According to r²SCAN, LiLaS2 (P212121) has a V/N of 24.4 Å3/atom.

At the r²SCAN level, Hf9Mo4Ni (P63/mmc) shows a calculated Eg of 0.00 eV.

At the r2SCAN+rVV10 level, monoclinic CrNbVO6 (chromium niobium vanadium oxide) (C2, monoclinic) shows a net spin moment of 0.00 μB per atom.

At the r²SCAN level, KNaFeO(PO4) (Pbcn) shows a maximum atomic magnetic moment μ_max of 3.66 Bohr magnetons, a magnetisation μ0M of 0.00 T and an energy change from FM to the most stable non-FM ordering of -220 meV per magnetic atom.

According to PET-MAD, harmonic, on a structure that the potential relaxed and DFT didn't, rhombohedral K3P7 (potassium phosphide) (R3m, rhombohedral) has a lowest Γ-point optical phonon frequency from a machine-learned potential (negative if imaginary) of 51 1/cm, a ML-potential frequency of the top Gamma-point phonon excluding the LO shift of 472 1/cm, a MLIP-predicted frequency of the softest cell-doubling mode (negative for an unstable mode) of -41 1/cm, a most negative phonon frequency (MLIP, 0 if no imaginary modes) of -41 1/cm and a highest phonon frequency from a machine-learned interatomic potential of 473 1/cm.

According to HSE, monoclinic Li3ScCl6 (lithium scandium chloride) (C2/m, monoclinic) has a calculated direct gap Eg^dir of 5.36 eV.

At the r²SCAN level, orthorhombic Rb13O7 (rubidium oxide) (Imm2, orthorhombic) shows a V/N of 26.6 Å3/atom.

According to HSE, KAcPd2O4 (P4/mmm) has a calculated Eg of 0.66 eV.

According to r²SCAN, hexagonal perovskite Ba3CaRu2O9 has a ρ_calc of 6.01 g/cm³ and a cohesive energy of 5.47 eV per atom.

According to HSEsol, orthorhombic CsAuSe (cesium gold selenide) (Cmcm, orthorhombic) has a calculated Eg of 2.47 eV.

According to r2SCAN+rVV10, orthorhombic sodium hydroxide (Pbcm, orthorhombic) has a r2SCAN product of volumetric thermal expansion coefficient and isothermal bulk modulus at 300 K of 4.92 MPa/K.

At the r2SCAN+rVV10 level, V9O8Cl2 (R-3m) shows a calculated Eg of 1.64 eV.

At the r²SCAN level, monoclinic Li4As2Se3 (P2/c, monoclinic) shows a V/N of 21.8 Å3/atom.

According to GGA-PBE, beta-Fe2O(PO4) has a maximum atomic magnetic moment μ_max of 3.57 Bohr magnetons, a magnetisation μ0M of 0.00 T, a magnitude of the spin polarisation of the Fermi-level density of states of 0.0 % and an energy change from FM to the most stable non-FM ordering of -142 meV per magnetic atom. Experimentally, Fe2O(PO4) (Pnma) has an ordered moment of 4.22 μB (for Fe, the larger of two iron sites, at 12.1 K).

According to r²SCAN, ThFe8Al4 (I4/mmm) has a maximum atomic magnetic moment μ_max of 2.75 Bohr magnetons, a magnetisation μ0M of 1.20 T, a magnitude of the spin polarisation of the Fermi-level density of states of 8 % and an energy change from FM to the most stable non-FM ordering of 189 meV per magnetic atom.

According to r²SCAN, cubic magnesium sulfide (F-43m, cubic) has a shear modulus of 21.2 GPa and a Young's modulus of 57 GPa.

According to r2SCAN+U, rhombohedral CdCr2TiO6 (cadmium chromium titanium oxide) (R3, rhombohedral) has a V/N of 10.6 Å3/atom.

According to r2SCANh, tetragonal KBaNbS4 (potassium barium niobium sulfide) (I-4, tetragonal) has a calculated Eg of 2.81 eV.

According to r²SCAN, tetragonal intermetallic Ba5Ni2Pb (I4/mcm, tetragonal) has an enthalpy of formation of -0.18 eV per atom.

At the r²SCAN level, La4Cu3MoO12 (Im-3m) shows a V/N of 12.2 Å3/atom. Experimentally, La4Cu3MoO12 (Pm) has a volume of 14.90 Å³/atom (153 K, diffraction).

According to r²SCAN, trigonal Cs2MgAs2 (cesium magnesium arsenide) (P3_121, trigonal) has a V/N of 37.8 Å3/atom.

At the the Bethe-Salpeter equation (on r2SCAN's bands) level, cristobalite-type boron phosphate (gap: G0W0) shows a BSE binding energy of the lowest singlet exciton of 1.386 eV, an E(first bright exciton) − E(S1) of 676 meV, an offset above S1 of the lowest singlet exciton that is not optically dark of 568 meV and a ΔEST of 457.4 meV.

According to r²SCAN, rhombohedral intermetallic Th13Co8Au6Sn13 (R3, rhombohedral) has a ρ_calc of 10.49 g/cm³, a decomposition energy ΔEd (compound minus competing phases) of -8 meV/atom and a cohesive energy of 5.03 eV per atom.

According to HSEsol, rhombohedral K4ZnP2 (potassium zinc phosphide) (R-3m, rhombohedral) has a V/N of 33.4 Å3/atom. When it is measured, the volume is 34.53 Å³/atom (diffraction).